| Compound | Symmetry | Method | Shear modulus of a randomly oriented polycrystal [GPa] | Tensile modulus (isotropic) [GPa] | Polycrystalline Poisson's ratio ν | Elastic constant C11 [GPa] | Elastic constant C12 [GPa] | Elastic constant C13 [GPa] | measured |
|---|---|---|---|---|---|---|---|---|---|
| alpha-NbO2 | - | B3LYP | 98.9 | 259 | 0.309 | 405 | 104 | 158 | shear modulus 97.19 GPa (tetragonal, 296 K, Hill average from single-crystal constants, ultrasonic pulse), Poisson's ratio 0.318 (tetragonal, 298 K, Hill average from single-crystal constants, ultrasonic pulse), C11 433 GPa (single crystal, 293 K), C12 93 GPa (low-temperature phase (distorted rutile), at low temperature), C13 171 GPa (single crystal, 293 K) |
| cubic SrF2 | Fm-3m | MS2 | 36.6 | 94.3 | 0.290 | 129 | 48.0 | 48.0 | shear modulus 35 GPa (298 K, ultrasonic pulse superposition), Young's modulus 90 GPa (cubic, 293 K, polycrystal average from single-crystal data), Poisson's ratio 0.29, C11 123.5 GPa (fluorite, single crystal, 300 K, ultrasonic), C12 45 GPa (cubic, single crystal, 298 K) |
| Be3Al2Si6O18 beryl | - | vdW-DF3-opt2 | 72.6 | 191 | 0.318 | 292 | 126 | 118 | shear modulus 79.2 GPa (beryl, 298 K, Voigt-Reuss-Hill average), Poisson's ratio 0.309 (beryl, single crystal, 298 K, sample of density 2.698 g/cm3, Hill average from single-crystal elastic constants, ultrasonic pulse), C11 280 GPa (beryl, single crystal, adiabatic), C12 128.9 GPa (hexagonal, single crystal, 298 K), C13 118.5 GPa (hexagonal, single crystal, 298 K) |
| hexagonal TaB2 | - | SCAN | 199 | 494 | 0.242 | 630 | 148 | 226 | shear modulus 228 GPa (powder), Young's modulus 478 GPa (ceramic, 298 K, extrapolated to zero porosity) |